How well do first-principles methods describe C4H4I2 (P-1)?

### Volume
| source | value | notes |
|---|---|---|
| r2SCAN+D4 | 16.74 Å³/atom | calculated |
| r2SCAN+D3(BJ) | 16.51 Å³/atom | calculated |
| rVV10 | 16.16 Å³/atom | calculated |
| r2SCAN+rVV10 | 16.22 Å³/atom | calculated |
| HSE06+D3 | 17.55 Å³/atom | calculated |
| lab | 16.56 Å³/atom | 90 K, diffraction |